According to PBEsol, LiPtCd2 in Fm-3m has a volume of 17 Å³/atom.
At the PBEsol level, CaPbHf2O6 in Amm2, No. 38 shows a conduction-band effective mass of 0.75 m0.
At the BLYP level, cubic cesium silver antimony chloride (shear strain of +3.6% between the [110] and [001] directions) shows an E_strain of 1.059 meV per atom and a shear stress τ of 0.267 GPa.
At the GFN1-xTB (tight binding) level, Al4PAs3 in Cm shows a K_0 of 68 GPa.
According to SevenNet-0 (machine-learned potential), MgSn2O4 in C2/m, No. 12 has a volume of 14 Å³/atom.
At the r²SCAN level, Cu4In3AlO8 in P2/m, No. 10 (+0.5% strain applied along the [001] axis) shows a volume of 13 Å³/atom.
According to r2SCAN+D3(BJ)-ATM, Ga2AlPAs2 in P3m1, No. 156 (+1% (0001) biaxial strain) has a volume of 22 Å³/atom.
At the PBE level, Mn2ZnTe3 in P-3m1 (-0.5% uniaxial strain along [0001]) shows an average DOS within approximately ±0.2 eV of the Fermi level of 0.450 states/eV per atom, a spin polarization around the Fermi energy of 10.41 % and a maximum site-projected spin moment of 4.170 μB.
At the HSE06 level, an ultrathin sheet of ZrSnS2Se2 (biaxial in-plane strain ε = +3%) shows a calculated energy band gap of 1.1 eV.
At the PBE level, yttrium tantalate in P-4m2, No. 115 (P = 6 GPa) shows a volume of 11 Å³/atom. In experiments on YTaO4 (P2/c) at ambient pressure, the volume is 12.25 Å³/atom (diffraction).
At the PBE level, MoWO5 in I4mm, No. 107 shows a calculated density of 4.759 g/cm3, an average nearest-neighbor distance ⟨d_NN⟩ of 1.877 Å, a length of lattice vector a of 5.253 Å, a lattice parameter c of 9.099 Å and a mean distance d_avg of the 5 nearest atoms from the Mo site of 1.904 Å.
According to PBEsol, InAu3Se2 in Pmma has a calculated density of 8.838 g/cm3, an average nearest-neighbor distance ⟨d_NN⟩ of 2.511 Å, a length of lattice vector a of 10.11 Å, a unit cell dimension b of 5.570 Å, a lattice parameter c of 5.762 Å and a mean first-shell distance ⟨R⟩ for the Se site of 2.474 Å.
At the LDA level, SnSiO4 in C2 (+1.5% uniaxial strain along [010]) shows a calculated energy band gap of 2.9 eV.
According to PBE, merenskyite (palladium ditelluride) (P = 3 GPa) (remark: doubtful) has a ⟨v_F⟩ of 6.243 10⁵ m/s.
At the LDA level, MnFe2Ni9 in Cmmm, No. 65 (P = 9 GPa) shows a net magnetic moment μ of 1.1 μ_B/atom.
According to MACE-MPA-0 (machine-learned potential), K2CaTiO4 in Pmm2, No. 25 (remark: without LO-TO splitting) has a maximum zone-center phonon frequency (no LO-TO splitting) of 573 1/cm.
At the HSE06@PBE level, Mg3CdZn2Te6 in P3m1, No. 156 shows a calculated lowest direct bandgap of 1.959 eV.
At the PBE level, NaNbS2 in P63/mmc (-1.5% biaxial strain in the (0001) plane) (remark: without LO-TO splitting) shows a maximum zone-center phonon frequency (no LO-TO splitting) of 415 1/cm.
At the r²SCAN level, Nb3VCN3 in Pmm2, No. 25 (+2% strain applied along the [010] axis) shows an average DOS within approximately ±0.2 eV of the Fermi level of 0.546 states/eV per atom.
At the PBEsol level, Pt5PdGe2Si in Amm2, No. 38 shows a formation enthalpy of -0.5 eV/atom.
At the PBEsol level, MoWO6 in Amm2 shows a length of lattice vector a of 7.393 Å, a unit cell dimension b of 5.486 Å, a lattice parameter c of 5.517 Å, a calculated density of 5.578 g/cm3, an average nearest-neighbor distance ⟨d_NN⟩ of 1.789 Å and a shortest Mo–neighbor distance in the first coordination shell of 1.736 Å.
According to PET-OMat-S (machine-learned potential), Pt10HgPbSi2 in Pmmm, No. 47 (-1.5% (100) biaxial strain, out-of-plane dimension fixed) has an E_strain of 9.187 meV per atom and an average in-plane stress (tensile positive) of -6.156 GPa.
According to PET-OMat-S (machine-learned potential), HfTi2CN2 in P3m1, No. 156 (remark: without LO-TO splitting) has a maximum zone-center phonon frequency (no LO-TO splitting) of 627 1/cm.
At the r²SCAN level, Y2InN3 in P-3m1, No. 164 (P = 15 GPa) shows a lowest zone-center optical phonon frequency (negative if imaginary) of 118.8 1/cm and an orientationally averaged electronic relative permittivity ε_r,∞ of 7.818.